{"compound": "monoclinic Cu2ZnGaSi2P3S3(010) surface", "space_group": "P2, monoclinic", "method": "r2SCAN+rVV10", "surface energy σ [J/m2]": 1.05}
{"compound": "orthorhombic KO2", "space_group": "Immm, orthorhombic", "method": "HSE06+D3", "maximum atomic magnetic moment μ_max [Bohr magnetons]": 0.31, "saturation magnetisation μ_0M_s [T]": 0.00, "energy of the lowest non-ferromagnetic order relative to the ferromagnetic state [meV per magnetic atom]": -1}
{"compound": "rhombohedral ReB2", "space_group": "R-3m, rhombohedral", "system": "spin-orbit: if heavy", "method": "the Boltzmann equation for a metal (on r2SCAN's electron-phonon coupling, with PBEsol's spin-orbit correction)", "phonon-limited electrical resistivity at 300 K (r2SCAN, including any spin-orbit correction) [μΩ·cm]": 10.00, "electrical resistivity due to phonon scattering at 300 K in the direction of highest conductivity (r²SCAN plus any spin-orbit coupling correction) [μΩ·cm]": 4.83, "resistivity anisotropy ρ_max/ρ_min (r2SCAN, with any spin-orbit correction)": 4.46, "electron MFP at 300 K (r²SCAN, incl. SOC correction if any) [nm]": 10.4, "Drude relaxation time at 300 K [fs]": 11.8, "r2SCAN resistivity of a square wire of width 8 nm at 300 K, including any spin-orbit correction [μΩ·cm]": 7.7}
{"compound": "cubic KAu2", "space_group": "Fd-3m, cubic", "method": "PBEsol", "average volume per atom [A^3/atom]": 21.8, "experimental value": "KAu2 (P63/mmc): volume = 22.34 Å³/atom (diffraction)"}